PBEsol predicts that tetragonal Al₂Cu (space group No. 139) has a density of electronic states g(E) within roughly 0.2 eV on either side of the Fermi level of 0.345 states/eV per atom, an average vF of 11.41 10⁵ m/s, an isotropic shear modulus μ (Hill approximation) of 21.82 GPa, an E_VRH of 61.20 GPa, a relative total energy (I4/mcm phase taken as zero) of 78.39 meV atom⁻¹ and a VRH Poisson's ratio of 0.403. When Al2Cu (I4/mcm) is measured, the shear modulus is 41.4 GPa (4.2 K, ultrasonic pulse-echo), the Young's modulus is 103 GPa and the Poisson's ratio is 0.34 (4.2 K, ultrasonic pulse-echo).

r2SCAN gives NiCo2Ge2 (space group P4/mbm) (at 5 GPa) a density of electronic states g(E) within roughly 0.2 eV on either side of the Fermi level of 0.650 states/eV per atom.